Calculated properties

With PW91, we obtain for a neutral K monovacancy in trigonal KZnLaH6 [P3m1, no. 156] (54-atom cell, from the pure elements) (remark: doubtful: it includes the strain energy of another functional's geometry) a formation energy of 1.8 eV.
With PBE, we obtain for a rhombohedral BeGeAs2(11-20) slab [R3m, no. 160] (9.7 Å film) an electron affinity of 4.8 eV.
With PBE+D3(BJ), we obtain for P replacing Se (site 3 of 5) in monoclinic ordered HfSe1.25Te0.75 [Cm, no. 8] (20% P) a lattice constant a of 25.21 Å, a lattice constant b of 3.737 Å, a lattice constant c of 6.509 Å, a mean distance from the doped site to its 3 nearest neighbours of 2.566 Å and a change in volume per atom of -3.761 %.
With LDA, we obtain for a 2D sheet of 1T-SnSSe (1 layer) a hole mass (harmonic mean over directions) of 0.355 m_e.
With r²SCAN+D4, we obtain for cubic elemental selenium (Se) [Pm-3m, no. 221] a volume of 22 Å³/atom. As measured, Se (P21/c) has a volume of 29.25 Å³/atom (150 K, diffraction).
Calculations on tetragonal CaH2GeO4 [I-42d, no. 122] with WC yield a mean electron effective mass of 0.43 m_e.
Calculations on a rutile vanadium(IV) oxide(100) slab [P42/mnm, no. 136] (4.5 Å film) with PBEsol yield a work function of 5.5 eV. As measured, VO2 (P21/c) has a work function of 4.81 eV.
With PBE, we obtain for a rock-salt scandium(III) nitride(110) slab [Fm-3m, no. 225] (11.2 Å film) a mean distance to the nearest neighbour of 2.174 Å, a distance between the film's outermost nuclei of 9.389 Å and a shortest distance between two atoms of 2.118 Å.
Calculations on a (100) film of Pd2Au3 (about 8 Å thick ({211} on the underlying cubic axes), with Pt for the outermost Pd) with PBEsol yield a work function of 5.6 eV.
Calculations on a monoclinic KSbSe2(001) slab [P2/c, no. 13] (12.5 Å film) with rev-vdW-DF2 yield an electron affinity of 3.9 eV.
With PBE, we obtain for tetragonal PbSn4SeTe4 [I4mm, no. 107] (remark: without LO-TO splitting) a highest zone-center phonon frequency of 135 cm-1.
With MACE-MPA-0 (machine-learned potential), we obtain for tetragonal MoGeSi [I4mm, no. 107] (remark: without LO-TO splitting) a highest zone-center phonon frequency of 317 cm-1.
Calculations on an orthorhombic WTiO4(100) slab [Imm2, no. 44] (6.0 Å film) with PBEsol yield a mean distance to the nearest neighbour of 1.827 Å, a distance between the film's outermost nuclei of 5.273 Å and a shortest distance between two atoms of 1.763 Å.
With PBE, we obtain for a trigonal NaCuCl2(11-20) slab [P3m1, no. 156] (8.1 Å film) an electron affinity of 2.5 eV.
With PBE+D3, we obtain for trigonal SnCd2Se2Te [P-3m1, no. 164] a density of states within about 0.2 eV of the Fermi level of 0.119 states/eV per atom.
With PBE, we obtain for Ba replacing Sr in orthorhombic SrCuO2 [Cmcm, no. 63] (1 in 8) (remark: doubtful: it includes the strain energy of another functional's geometry) a substitution energy of 0.5 eV.
Calculations on a monoclinic ordered Sn0.5Ge0.5Te(010) slab [Cm, no. 8] (6.4 Å film) with r²SCAN yield a surface energy of 0.3 J/m2.
Calculations on tetragonal SnPb3O4 [I4mm, no. 107] with SevenNet-0 (machine-learned potential) (remark: doubtful: it includes the strain energy of another functional's geometry) yield a formation energy of -1.2 eV/atom.
With LDA, we obtain for a neutral Sn monovacancy (4-fold site) in spinel tritin tetranitride (28-atom cell) a net spin moment of the cell of 4 μB and a largest spin moment on one atom of 0.281 μB.
Calculations on a sheet of Sn3Ge3H2 (with F for the outermost H) with PBE yield a work function of 6.6 eV.
With r²SCAN+rVV10, we obtain for a 2D sheet of rhombohedral GeTiO3 [R-3, no. 148] (1 layer) (remark: doubtful) a mean distance to the nearest neighbour of 1.912 Å.
With WC, we obtain for a trigonal Ga2NP(11-20) slab [P3m1, no. 156] (3.5 Å film) an electron affinity of 3.2 eV.
Calculations on Ga2Al4As2PSb3 [Pm] with PBE yield a calculated widest gap near the Fermi level of 0.433 eV and a calculated gap between filled and empty levels of 0.433 eV.
With PBE0, we obtain for löllingite (iron diarsenide) a calculated widest gap near the Fermi level of 1.963 eV and a calculated gap between filled and empty levels of 1.963 eV. When FeAs2 (Pnnm) is measured, the band gap is 0.2 eV (marcasite).